Calculated properties

[r2SCAN+rVV10] NaHgIF2 [P2_1/m]: computed band gap = 2.1 eV
[r2SCAN+U] ZnCrAsO6 [P4_2nm]: computed band gap = 0.2 eV
[DFT-HSE06] Sr2CdO2Cl2 [C2/m]: computed band gap = 4.8 eV
[DFT-HSE06] Hg2GaBr [P2_1/m]: computed band gap = 0.0 eV
[r2SCAN+U] VOF2 (vanadyl difluoride) [P2_1/c]: computed band gap = 2.0 eV
[r2SCAN+U] FeAlO3 [Pnma]: computed band gap = 2.6 eV
[DFT-HSE06] LaCuPBr [R-3m]: computed band gap = 1.4 eV
[GW (G0W0@HSE06)] In2GaAs3 [I-4m2]: computed band gap = 0.7 eV
[DFT-HSE06] Ba2MnTe2F2 [P-4m2]: computed band gap = 2.7 eV
[DFT-HSE06] C15H12N2OS [P-1]: computed band gap = 2.4 eV
[DFT-HSE06] LiHgN [F-43m]: computed band gap = 0.0 eV
[r2SCAN+rVV10] TlTaO3 [P-31c]: computed band gap = 2.4 eV
[DFT-HSE06] Na2NpSnS4 [P2/m]: computed band gap = 1.1 eV
[DFT-HSE06] Rb7SmFe6O2(PO4)8 [P-1] (remark: 4f levels left out): computed band gap = 3.7 eV
[DFT-r2SCAN] Ti5WFe4 [P4/mmm]: computed band gap = 0.0 eV
[DFT-HSE06] Bi2GeTe4 [R-3m]: computed band gap = 1.0 eV [measured: band gap 0.2 eV]
[DFT-HSE06] NaBaHgAs [F-43m]: computed band gap = 1.1 eV
[DFT-r2SCAN] Sc2Mn5AlB2 [P4/mbm]: computed band gap = 0.0 eV
[DFT-HSE06] Co3Ir [P6_3/mmc]: computed band gap = 0.0 eV
[DFT-r2SCAN] LaNiScS3 [P2_1/m]: computed band gap = 0.0 eV
[DFT-HSE06] Ag2CuGaF6 [P21/c]: computed band gap = 0.7 eV
[DFT-HSE06] KCdCrCl6 [P-31c]: computed band gap = 4.2 eV
[DFT-r2SCAN] Ti3Zn2Ga [P4/mmm]: computed band gap = 0.0 eV
[DFT-HSE06] CdAs2 (cadmium diarsenide) [Pna2_1]: computed band gap = 1.6 eV [measured: CdAs2 (tetragonal, I4122): band gap 1.0 eV]